First-principles data

MoWIr6Ge8 (space group R3)
functional: MACE-MPA-0 (machine-learned potential)
bulk modulus B_0: 65 GPa

tetragonal Ir₅MoV₄ (space group P4/mmm)
functional: MACE-MPA-0 (machine-learned potential)
frequency of the lowest Γ-point optical mode (negative values denote imaginary frequencies): 43.88 1/cm

orthorhombic GaAuSr₂ (space group Amm2)
functional: r2SCAN+SOC
mean atomic volume: 30 Å³/atom

Au4Si (space group I4/m)
functional: r²SCAN
heat of formation: 0.2 eV atom⁻¹

HgZn3S2Te2 (space group R3m)
functional: r²SCAN
remark: doubtful: it includes the strain energy of another functional's geometry
heat of formation: -0.5 eV atom⁻¹

hexagonal Al₃Fe₂Ce (space group P6/mmm)
functional: DFT-LDA
remark: doubtful: it includes the strain energy of another functional's geometry
heat of formation: -0.3 eV atom⁻¹

rock-salt HfN (space group Fm3̄m)
functional: RPA@r2SCAN
relative energy vs. the P63/mmc polymorph: -23.93 meV per atom

monoclinic C₆H₄ClNO (space group P2₁), +2% biaxial strain parallel to (100)
functional: r2SCAN+D4
calculated bandgap energy: 0.9 eV

trigonal AlIn₅N₆ (space group P3m1)
functional: GGA-PBEsol
mean atomic volume: 15 Å³/atom

tetragonal Zn₂SnCdTe₄ (space group I4̄), +1.5% biaxial strain parallel to (001)
functional: r²SCAN
mean atomic volume: 34 Å³/atom

Pd2In3 (space group P-3m1)
functional: GGA-PBEsol
mean atomic volume: 20 Å³/atom

tetragonal Cu₅Ag₄ (space group I4/mmm)
functional: MACE-MPA-0 (machine-learned potential)
frequency of the lowest Γ-point optical mode (negative values denote imaginary frequencies): 49.42 1/cm

cubic Ru₆Ti₂C (space group Fm3̄m)
functional: LAK
remark: doubtful: it includes the strain energy of another functional's geometry
heat of formation: -0.3 eV atom⁻¹

rhombohedral SnIn₂Ni₄Ca (space group R3̄m)
functional: r²SCAN
remark: doubtful: it includes the strain energy of another functional's geometry
heat of formation: -0.1 eV atom⁻¹

CsHgInF6 (space group P312)
functional: PET-MAD-S 1.6 (machine-learned potential)
mean atomic volume: 22 Å³/atom

monoclinic ZnCaO₂ (space group P2₁/m), under 2 GPa pressure
functional: r²SCAN
calculated smallest valence-to-conduction band gap at the same k-point: 2.996 eV

Ga4AlInN6 (space group Cmmm)
functional: HISS
calculated bandgap energy: 2.1 eV

trigonal Nb₂Mg₄O₉ (space group P3)
functional: GGA-PBEsol
mean atomic volume: 11 Å³/atom
experimental value: Nb2Mg4O9 (P-3c1): volume 10.79 Å³/atom (diffraction)

rhombohedral NiAlO₃ (space group R3c), cell parameters taken from TiNiO₃
functional: MGGAC
calculated bandgap energy: 0.0 eV

Cd7HgSeTe7 (space group R3m)
functional: r²SCAN
ρ: 5.901 g cm⁻³
mean distance to the closest neighbouring atom: 2.805 Å
a-axis length: 4.604 Å
c-axis length: 90.11 Å
mean Hg-site bond distance (CN = 4): 2.836 Å

chalcopyrite ZnGeP2 (space group I-42d), -1.5% biaxial strain in the (110) plane
functional: GGA-PBEsol
remark: doubtful
average electron effective mass: 0.38 m_0

tetragonal AgBaAsS₄ (space group I4̄)
functional: SevenNet-0 (machine-learned potential)
mean atomic volume: 31 Å³/atom

Au5Ge (space group R32)
functional: HSE
heat of formation: 0.1 eV atom⁻¹

KHg2F5 (space group Immm)
functional: PET-MAD-S 1.6 (machine-learned potential)
G_Hill: 12.74 GPa
polycrystalline Young's modulus (Hill): 35.38 GPa
ν (Hill average): 0.388
polycrystalline P-wave velocity: 3.118 km s⁻¹
transverse elastic wave velocity in the polycrystal: 1.333 km s⁻¹
θ_D from elastic constants: 179.9 K

tetragonal CdB₂O₄ (space group I4/m), cell parameters taken from MgB₂O₄
functional: HSE
calculated bandgap energy: 4.6 eV

trigonal Al₂Cd₂Se₃Te₂ (space group P3̄m1), -3% biaxial strain parallel to (0001)
functional: rev-vdW-DF2
calculated smallest valence-to-conduction band gap at the same k-point: 0.843 eV

rhombohedral Bi₂Sr₃Se₆ (space group R3̄m), +2.4% strain along the [11̄00] axis, no transverse cell relaxation
functional: HSE06+D3(BJ)
calculated smallest valence-to-conduction band gap at the same k-point: 1.238 eV

TiPt2Se3Te3 (space group P3m1)
functional: rVV10
C33: 44.92 GPa
C44: 21.88 GPa
ν (Hill average): 0.265

tetragonal Sn₂SiGeO₈ (space group I4̄m2)
functional: GGA-PBEsol
frequency of the lowest Γ-point optical mode (negative values denote imaginary frequencies): 103.8 1/cm
average ε_∞: 4.219
polarization-averaged long-wavelength refractive index: 2.054

C9H7As3 (space group P-1), at 2 GPa
functional: rVV10
calculated smallest valence-to-conduction band gap at the same k-point: 0.539 eV

triclinic Cu₃As₂O₈ (space group P1̄), -1.5% strain applied along the [100] axis
functional: PET-OMat-S (machine-learned potential)
remark: not the ground state
strain energy per atom: 0.639 meV per atom
σ (uniaxial, tension positive): -1.050 GPa

Y2BiO2 (space group I4/mmm)
functional: GGA-PBEsol
ρ: 7.084 g cm⁻³
mean distance to the closest neighbouring atom: 2.471 Å
a-axis length: 3.836 Å
c-axis length: 13.34 Å
mean Y-site bond distance (CN = 4): 2.209 Å
experimental value: a = 3.872, c = 13.233 Å (ThCr2Si2 type, polycrystal, nominal O content x = 1.2, reductive, powder XRD Rietveld)